Computed values

compound  symmetry  case  functional  remark  theoretical Eg (direct) [eV]  experiment
(110) chalcopyrite InAgS2 surface  -  d_slab = 8.2 Å  PBEsol+D3  -  1.372  bulk InAgS2 (chalcopyrite, I-42d): band gap = 1.87 eV (300 K)
(110) zinc-blende HgTe surface  -  d_slab = 11.7 Å  DFT-HSE06  -  0.903  bulk HgTe (F-43m): band gap = 0 eV (a semimetal, at an unstated temperature)
monoclinic BiSbSeTe2  P21/m  ultrathin sheet, layer count 2  DFT (LDA)  -  0.564  -
(100) orthorhombic In2SeS surface  Pmn21  d_slab = 6.1 Å  HSE06@PBE  -  1.477  -
2H-SnS2  P-3m1  ultrathin sheet, 1 ML  DFT-r2SCAN  -  2.057  bulk SnS2 (CdI2 type, P-3m1): smallest direct gap = 2.88 eV (single crystal, forbidden direct transitions, optical absorption)
GeSiCSn  P3m1  (11-20) surface, 7.5 Å film  rev-vdW-DF2  -  0.173  -
monoclinic In4Te2SeS  Pm  ultrathin sheet, layer count 2  PBE0+D4  -  2.304  -
anatase TiO2  I41/amd  (110) surface, 8.0 Å film  DFT-HSE06  -  4.140  bulk TiO2 (anatase, I41/amd): smallest direct gap = 3.98 eV (experiment quoted from earlier work)
rhombohedral ScSbSe2Te  R3m  -  HSEsol  -  0.996  -
trigonal WSeTe  P-3m1  ultrathin sheet, layer count 3  rev-vdW-DF2  -  0.685  -
(001) rock-salt ZnO surface  Fm-3m  d_slab = 10.7 Å  PBE0@PBE  -  4.494  bulk ZnO (P63mc): band gap = 3.3 eV (298 K)
monoclinic ZrHfSe4  C2/m  -  DFT (LDA)  doubtful: the gap is so narrow that the bands may be crossed or inverted  0.020  -
ZrO2  -  (001) film, about 8 Å thick  DFT (LDA)  -  2.999  -
trigonal Si3H  P-3m1  -  HSE06@PBE  -  2.049  -
monoclinic GaTe  -  ultrathin sheet, 1 ML  HSE06@PBE  -  2.001  GaTe (C2/m): band gap = 1.67 eV (nanostructure, 4 layers, room-temperature photoluminescence peak)
(001) rock-salt SnTe surface  -  d_slab = 15.7 Å  DFT-HSE06  -  0.549  bulk SnTe (NaCl type, Fm-3m): band gap = 0.3 eV
InAl2As3  I-4m2  (100) surface, 8.2 Å film  PBE+D3(BJ)  -  1.487  -
(11-20) rhombohedral YRbS2 surface  R-3m  d_slab = 6.1 Å  DFT-r2SCAN  -  2.199  -
(11-20) rhombohedral SnMgN2 surface  R3m  d_slab = 5.1 Å  r²SCAN+rVV10  -  0.482  bulk SnMgN2 (alloy, Fm-3m): band gap = 2.3 eV
(100) orthorhombic TiSiO4 surface  Cmmm  d_slab = 15.6 Å  HSE03  -  2.196  -
(10-10) AlN surface  -  d_slab = 10.7 Å  HSE06@PBE  -  4.061  bulk AlN (P63mc): band gap = 6.1 eV
monoclinic SnGeO4  P21/c  -  DFT-PBE  -  0.864  -
(11-20) rhombohedral ScRbO2 surface  R-3m  d_slab = 9.6 Å  DFT (LDA)  -  2.568  -
orthorhombic TlI  -  -  DFT (LDA)  -  1.854  band gap = 2.87 eV (single crystal, 2 K, polarised reflectance)